formula  symmetry  system  functional  remark  result  experiment
tetragonal Ti<sub>3</sub>Fe<sub>2</sub>Zn  P4/mmm  -  r²SCAN  -  lattice constant a 2.963 Å; lattice constant c 9.227 Å; density 6.573 g/cm³; mean distance to the nearest neighbour 2.572 Å; shortest distance from Ti to its first shell of neighbours 2.543 Å; longest distance from Ti to its first shell of neighbours 2.963 Å  -
trigonal In<sub>4</sub>Ga<sub>2</sub>P<sub>3</sub>As<sub>3</sub>  P3m1  at 4 gigapascals  LDA  -  volume 23 Å³ per atom  -
Mg3AuCu2  P-3m1  -  AM05  -  volume 16 Å³ per atom  -
rhombohedral AgZnSH  R-3m  -  r²SCAN  -  energy of formation -0.2 eV per atom  -
TeSe3O8  Ama2  -  r2SCAN+D3(BJ)  -  volume 15 Å³ per atom  -
monoclinic ZrO<sub>2</sub>  P2<sub>1</sub>/c  at 5 gigapascals  LDA  -  theoretical smallest direct gap 3.781 eV  ZrO2 (monoclinic, P21/c) at ambient pressure: smallest direct gap = 5.3 eV (electron energy loss spectroscopy)
monoclinic Na<sub>2</sub>HOCl  P2<sub>1</sub>/m  -  r2SCAN+D3(BJ)-ATM  -  energy of formation -1.7 eV per atom  -
SrCa3F8  Pm-3m  -  r²SCAN  -  mean lattice thermal conductivity at 300 K 5.549 W/(m K); mean lattice thermal conductivity at 300 K with a single isotope of each element 5.564 W/(m K)  -
CaF2-type NiSi<sub>2</sub>  -  (001) biaxial strain, ε = -1%  HSE  -  lowest optical phonon at the zone centre (negative if imaginary) 315.3 cm⁻¹  -
B7P2Bi3Sb2  R3m  at 5 GPa  SevenNet-l3i5 (machine-learned potential)  -  volume 17 Å³ per atom  -
rhombohedral CdGaAsS  R3m  ε<sub>biax</sub> = +2% in the (0001) plane, all other strains zero  LDA  -  energy relative to the unstrained cell 9.007 meV/atom; mean in-plane stress, positive in tension 3.058 GPa  -
triclinic ZnIn<sub>3</sub>SbTe<sub>4</sub>  P1  at the lattice parameters of ZnIn<sub>3</sub>AsTe<sub>4</sub>  PET-OMat-S+D3(BJ) (machine-learned potential)  without LO-TO splitting  top optical phonon 198 cm⁻¹  -
sodium calcium hafnium telluride Na₂CaHfTe₄  P2/m, monoclinic  under an applied pressure of 4 GPa  PET-MAD-S 1.6 (machine-learned potential)  -  volume 27 Å³ per atom  -
zinc-blende HgTe  -  (110) biaxial strain, ε = +1%  HSE  -  theoretical band gap 0.0 eV  unstrained HgTe (F-43m): band gap = 0.0 eV (300 K)
monoclinic Ti<sub>2</sub>Ag<sub>3</sub>  C2/m  -  GGA-PBEsol  -  bulk modulus 124 GPa  -
orthorhombic AlInSbBi  Pmm2  ε<sub>biax</sub> = -2.4% in the (010) plane, all other strains zero  vdW-DF2  without LO-TO splitting  top optical phonon 274 cm⁻¹  -
rhombohedral KCu<sub>2</sub>BiCl<sub>6</sub>  R-3  -  GGA-PBEsol  -  bulk modulus 16 GPa  -
monoclinic CaNb<sub>2</sub>O<sub>6</sub>  C2/m  -  PET-OMAD-S (machine-learned potential)  -  volume 14 Å³ per atom  CaNb2O6 (Pbcn): volume = 12.41 Å³/atom (diffraction)
cubic Cs<sub>2</sub>MgSnCl<sub>6</sub>  Fm-3m  -  r²SCAN  -  mean electron mass 0.47 electron masses  -
tetragonal YScZn<sub>6</sub>  P4/mmm  -  r²SCAN  -  lattice constant a 4.529 Å; lattice constant c 6.502 Å; density 6.552 g/cm³; mean distance to the nearest neighbour 2.760 Å  -
tetragonal Ni<sub>3</sub>Sn  I4/mmm  -  RPA@r2SCAN  -  energy relative to the Pm-3m structure 32.55 meV/atom  -
Au5Ag  P-62m  +0.75% shear strain between [0001] and [11-20]  PET-OMAD-S (machine-learned potential)  -  energy relative to the unstrained cell 0.092 meV/atom; shear stress 0.221 GPa  -
hexagonal NaAlBiH  P6<sub>3</sub>mc  -  r²SCAN  -  energy of formation -0.3 eV per atom  -
rhombohedral KInCl<sub>3</sub>  R3  ε<sub>biax</sub> = +1% in the (0001) plane, all other strains zero  HSEsol  -  theoretical band gap 3.1 eV  -
rhombohedral Ga<sub>2</sub>Al<sub>5</sub>P<sub>4</sub>Sb<sub>3</sub>  R3m  (11-20) biaxial strain, ε = +1.5%  SevenNet-l3i5 (machine-learned potential)  -  volume 25 Å³ per atom  -
monoclinic YCuIn  C2/m  -  GGA-PBEsol  -  lowest optical phonon at the zone centre (negative if imaginary) 76.67 cm⁻¹; electron-phonon coupling constant λ 0.403; electrons' mean free path at 300 K 5.304 nm  -
La2Cu2In  Immm  -  GGA-PBEsol  -  elastic Debye temperature 193.9 K  -
monoclinic BaScCuTe<sub>3</sub>  P2<sub>1</sub>/m  -  GGA-PBEsol  without LO-TO splitting  top optical phonon 232 cm⁻¹  -
monoclinic GePbSi<sub>2</sub>C<sub>3</sub>Sn  Cm  -  r2SCAN+SOC  -  energy of formation 0.6 eV per atom  -
rhombohedral K<sub>3</sub>LuBr<sub>6</sub>  R3  -  SevenNet-l3i5 (machine-learned potential)  -  shear modulus (Hill average) 4.51 GPa; Young's modulus (Hill average) 12.15 GPa; elastic constant C11 20.32 GPa; elastic constant C12 12.29 GPa; elastic constant C13 10.20 GPa; elastic constant C33 15.85 GPa  -
tetragonal In<sub>2</sub>SeBr<sub>6</sub>  I4/m  -  r²SCAN  -  mean electron mass 0.50 electron masses  -
YCoF6  R-3  -  r²SCAN  -  largest spin moment on one atom 3.226 μB  -